Calculated properties

According to a calculation of effective masses (r²SCAN on HSE06's structure, without spin-orbit coupling), Li2Zn3O4 (Pmm2) has a minimum eigenvalue of the hole effective-mass tensor of 1.31 m0, a mh* along the heaviest direction of 5.70 m0, a VB1–VB2 splitting at the VBM of 0.02 eV, a closest approach in energy of the next band to the lowest conduction band in the vicinity of the CBM of 3.50 eV and a minimum splitting between the top two valence bands near the VBM of 0.02 eV.

According to a calculation of effective masses (r²SCAN on HSE06+D3's structure, without spin-orbit coupling), MoSe2 (P6_3/mmc) has a minimum eigenvalue of the hole effective-mass tensor of 0.77 m0, a mh* along the heaviest direction of 1.13 m0, a VB1–VB2 splitting at the VBM of 0.87 eV, a closest approach in energy of the next band to the lowest conduction band in the vicinity of the CBM of 0.68 eV and a minimum splitting between the top two valence bands near the VBM of 0.33 eV. Experimentally, MoSe2 (P63/mmc) has a hole mass of 0.6 m_e (monolayer, 80 K, micro-ARPES).